First-principles data

SnO, sheet, +4% uniaxial strain in its plane, at right angles to a shortest lattice vector | HSE06@PBE | calculated minimum direct band gap: 3.495 eV
Zn2SeTe [P3m1] | LDA | calculated minimum direct band gap: 0.484 eV [measured: ZnSe0.5Te0.5 (alloy, F-43m): band gap 2.3 eV]
GaAlN2 [P3m1], -3.6% biaxial strain in the (0001) plane, other dimensions held | LDA | calculated minimum direct band gap: 3.011 eV
WMo3S6Se2 [Pm] | optB86b-vdW | calculated minimum direct band gap: 1.312 eV
barium disulfide [Cmcm] | revPBE | calculated minimum direct band gap: 1.933 eV
aluminum tantalate [Cmc2_1], under biaxial strain of +0.75% in the (001) plane | PBE | calculated minimum direct band gap: 3.037 eV
calcite-type magnesium carbonate | HSE06@PBE | calculated minimum direct band gap: 7.668 eV
1T-SnSe2 [P-3m1] | PBE+D3(BJ) | calculated minimum direct band gap: 0.807 eV [measured: smallest direct gap 1.97 eV (CdI2 type, single crystal, 77 K, allowed direct transitions, optical absorption edge)]
CaF2 [Fm-3m], -1.2% biaxial strain in the (001) plane | GW (G₀W₀@PBE) | calculated minimum direct band gap: 10.98 eV [measured: unstrained CaF2 (Fm-3m): smallest direct gap 12.1 eV (far-UV reflectance)]
HfZrGe2O8 [I-4m2] | HSE06@PBE | calculated minimum direct band gap: 5.983 eV
ScPb2NbO6 [Pmm2], uniaxial strain ∥ [010]: +1.6% | PBE | calculated minimum direct band gap: 2.400 eV [measured: unstrained ScPb2NbO6 (alloy, Pm-3m): band gap 3.2 eV (optical absorption edge)]
hafnium silicate [I-4m2], under biaxial strain of +0.75% in the (001) plane | GLLB-SC | calculated minimum direct band gap: 6.988 eV
CdZnSSe [Pmm2], uniaxial ε_[001] = +1.6%, ε_⊥ = 0 | r²SCANh | calculated minimum direct band gap: 1.881 eV [measured: Cd0.5Zn0.5S0.5Se0.5 (wurtzite, P63mc): band gap 2.45 eV (film, 300 K, optical transmission)]
InGa6AlN8 [Cm] | HSE06@PBE | calculated minimum direct band gap: 2.744 eV
HfSiC2 [P3m1] | GW (G₀W₀@PBE) | calculated minimum direct band gap: 1.300 eV
Ba2TiPbO6 [I4/m], in the unit cell of Ba2ZrPbO6 | r2SCAN | calculated minimum direct band gap: 1.407 eV
Si [I-43m], +3.6% uniaxial strain along [001], other dimensions held | PW91 | calculated minimum direct band gap: 1.390 eV [measured: unstrained Si (diamond structure, Fd-3m): smallest direct gap 3.35 eV (at Gamma point)]
Ga3AlPAs3 [Cm], +2.4% biaxial strain in the (010) plane | PBE0@PBE | calculated minimum direct band gap: 1.998 eV
tetragonal BTO [P4mm], uniaxial strain ∥ [001]: +1% | RPBE | calculated minimum direct band gap: 2.351 eV [measured: unstrained BaTiO3 (tetragonal, P4mm): smallest direct gap 3.13 eV (single crystal, 298 K, from k^2 extrapolation, optical absorption edge)]
SnSiO4 [Imm2] | HSEsol | calculated minimum direct band gap: 4.652 eV
Ce2ZrO6 [P-3m1], under biaxial strain of -0.8% in the (0001) plane | HSE06 | calculated minimum direct band gap: 3.337 eV
SrAl2ZrO6 [P4/mmm] | PBEsol | calculated minimum direct band gap: 2.310 eV
zinc-blende AlAs [F-43m], +4.5% uniaxial strain along [001] | GW (G₀W₀@PBE) | calculated minimum direct band gap: 2.415 eV [measured: unstrained AlAs (zincblende, F-43m): smallest direct gap 2.95 eV (300 K)]
CdZnS2 [Cm], uniaxial strain ∥ [001]: +0.5% | HSE06@PBE | calculated minimum direct band gap: 2.523 eV